Simulation summary

## BaGe2As2 (P42mc), temperature: 900, bands: hse06, carriers: holes, doping: 19
phonons at Γ and the response to a field (r2SCAN) results
static dielectric constant used in AMSET: 19.8
effective phonon energy for polar optical scattering: 16 meV

## BiLuO$_3$ (R3c, #161)
G0W0 with spin-orbit coupling results
calculated band gap: 4.07 eV

## AlTaO$_4$ (aluminum tantalate) (I4$_1$md, #109), temperature: 300
DFT (r2SCAN) results
max. principal κ$_L$ (300 K, BTE, r2SCAN): 10.96 W/(m K)
average lattice thermal conductivity κ$_L$ at room temperature without isotope scattering (Boltzmann transport equation, r2SCAN): 10.87 W/(m K)
four-phonon contribution to the total scattering rate of heat-carrying phonons at room temperature (BTE, r2SCAN): 4.6 %
cutoff MFP giving half of the total lattice thermal conductivity at room temperature by the BTE with the r2SCAN meta-GGA: 39.7 nm
aa component of the lattice thermal conductivity tensor at room temperature (BTE with r2SCAN force constants): 10.96 W/(m K)
κ$_L$ along b at room temperature (r2SCAN, phonon BTE): 10.96 W/(m K)
expt.: AlTaO4 (C2/m): thermal conductivity = 3.9 W/(m K) (polycrystal, 94.5% dense, 298 K, laser flash with DSC heat capacity)

## lithiated spinel lithium cobalt oxide
DFT (r2SCAN) results
V/N: 7.9 Å³ per atom
expt.: LiCoO2 (R-3m): volume = 8.06 Å³/atom (diffraction)

## SnPbSbO$_6$ (P312, #149)
DFT (r2SCAN) results
total magnetic moment per atom: 0.00 Bohr magnetons per atom

## Hf2TiTe2 (I4/mmm)
r2SCAN+D4 results
formation energy: -0.70 eV/atom

## SiO2 (Pm)
DFT (r2SCAN) results
formation energy: -3.01 eV/atom
expt.: SiO2 (alpha quartz, P3121): formation enthalpy = -910.94 kJ/mol, or -3.1471 eV/atom

## RuNiTa$_2$B$_4$ (Cm, #8)
DFT (r2SCAN) results
crystal density: 11.50 g cm⁻³
cohesive energy (E$_{coh}$): 6.98 eV/atom
D(E$_F$): 0.428 per eV per atom

## Nb$_4$HfSc (P-3m1, #164)
DFT (PBEsol) results
B$_0$: 137 GPa

## (10-14)-oriented SnHgEr surface (P6$_3$/mmc, #194)
DFT (r2SCAN) results
WF: 4.28 eV

## Ni$_2$LiSi (Fm-3m, #225), spin-orbit: if heavy
DFT (r2SCAN) results
minimum over directions of the phonon-limited resistivity ρ at room temperature (r2SCAN, with SOC correction if any): 6.22 μΩ-cm
ratio of worst-direction to best-direction resistivity in r2SCAN, after any SOC correction: 1.00
Ziman resistivity ρ$_e$-ph at T = 77 K (r²SCAN plus SOC correction, if any): 0.80 μΩ-cm
phonon-limited TCR at room temperature (r2SCAN, including any SOC correction): 0.384 % per K
electron Drude lifetime τ$_D$ at room temperature from r2SCAN, with spin–orbit correction if any: 16.1 fs
ħω_p (r2SCAN, incl. any SOC correction): 6.98 eV

## (112)-oriented SnZnRu$_4$WTi surface (P4/mmm, #123)
DFT (r2SCAN) results
WF: 4.48 eV

## Hg$_2$Ge$_2$AsP$_3$ (C2, #5)
DFT (r2SCAN) results
V/N: 23.1 Å³ per atom

## NbTa$_3$Li$_4$O$_{12}$ (R3, #146)
DFT (r2SCAN) results
aa component of the lattice thermal conductivity tensor at room temperature (BTE with r2SCAN force constants): 4.28 W/(m K)
κ$_L$ along b at room temperature (r2SCAN, phonon BTE): 4.28 W/(m K)
κ$_L$ along c at room temperature (r2SCAN-BTE): 5.20 W/(m K)
cutoff MFP giving half of the total lattice thermal conductivity at room temperature by the BTE with the r2SCAN meta-GGA: 23.6 nm
average lattice thermal conductivity κ$_L$ at room temperature without isotope scattering (Boltzmann transport equation, r2SCAN): 4.60 W/(m K)
four-phonon contribution to the total scattering rate of heat-carrying phonons at room temperature (BTE, r2SCAN): 6.2 %

## Fe$_{12}$Y$_{11}$C$_{18}$ (I4/mmm, #139)
DFT (r2SCAN) results
crystal density: 6.18 g cm⁻³
energy above the convex hull of competing phases: 154 meV/atom
cohesive energy (E$_{coh}$): 5.98 eV/atom
D(E$_F$): 0.27 per eV per atom

## Li2Rh (P6/mmm)
r2SCAN, harmonic results
lowest Γ-point optical phonon frequency (r2SCAN, negative if imaginary): 45 cm⁻¹
max. phonon frequency at q = 0 (r2SCAN, without NAC): 469 cm⁻¹
softest cell-doubling zone-boundary phonon in r2SCAN (imaginary frequencies given as negative): 51 cm⁻¹
phonon ω$_{min}$ (r2SCAN, negative if imaginary, else 0): 0 cm⁻¹
ω$_{max}$ (r2SCAN): 537 cm⁻¹
⟨ω$_{ph}$⟩ (r2SCAN): 267 cm⁻¹

## FeCuSeS (Pmm2, #25)
DFT (r2SCAN) results
V/N: 19.4 Å³ per atom

## Pd$_{12}$O$_6$BrCl$_{11}$ (C2, #5)
DFT (r2SCAN) results
crystal density: 5.08 g cm⁻³
energy above the convex hull of competing phases: 27 meV/atom
cohesive energy (E$_{coh}$): 3.33 eV/atom

## NaGe$_3$P$_3$ (Pmc2$_1$, #26), temperature: 300
Boltzmann equation in r2SCAN+rVV10 results
orientation-averaged phonon thermal conductivity at room temperature from r²SCAN Boltzmann transport calculations: 3.94 W/(m K)
lattice contribution to the thermal conductivity along the least conducting axis at room temperature, calculated by solving the BTE with the r²SCAN functional: 0.81 W/(m K)
lattice thermal conductivity anisotropy ratio κ$_{max}$/κ$_{min}$ at room temperature (BTE, r2SCAN): 11.25
r2SCAN BTE mode-averaged phonon linewidth normalized by frequency at room temperature: 1.17 %
Wigner coherence term as a fraction of the total lattice thermal conductivity at room temperature (r2SCAN, Boltzmann transport): 2.28 %

## ordered Cd$_{0.5}$Zn$_{0.5}$As$_2$ (F222, #22)
an independent-particle absorption spectrum (r2SCAN, shifted to HSE06's gap) results
calculated absorption onset offset E$_{onset}$ − E$_g$: 0.55 eV
double refraction for 589 nm light: 0.068
optical constant n at 589 nm: 4.57

## HgBe4Te5 (I-4m2)
r2SCAN+rVV10 results
total magnetic moment per atom: 0.00 Bohr magnetons per atom

## Ca$_3$V$_2$O$_8$ (calcium orthovanadate) (C2/m, #12)
hybrid DFT (HSE06) results
total magnetic moment per atom: 0.00 Bohr magnetons per atom

## Pb4Cu2O5 (C2/c), temperature: 300
Boltzmann equation in PET-MAD, on a structure that the potential relaxed and DFT didn't results
Tr(κ$_L$)/3 at room temperature (BTE, ML interatomic potential): 2.64 W/(m K)
maximum directional lattice thermal conductivity κ$_{lat}$ at room temperature (BTE with MLIP force constants): 3.71 W/(m K)
LTC in the most thermally resistive direction at room temperature from the phonon Boltzmann equation with MLIP force constants: 1.36 W/(m K)
lattice thermal conductivity anisotropy ratio κ$_{max}$/κ$_{min}$ at room temperature (BTE, machine-learned potential): 2.72
average lattice thermal conductivity without isotope scattering at room temperature from the Boltzmann transport equation with a machine-learned interatomic potential: 2.65 W/(m K)
phonon ⟨Γ/ω⟩ at room temperature (MLIP, BTE): 3.02 %

## (100)-oriented Au$_3$Ge$_5$P$_6$ surface (I-43m, #217)
r2SCAN+rVV10 results
remark: may be polar
γ$_{surf}$: 1.07 J m⁻²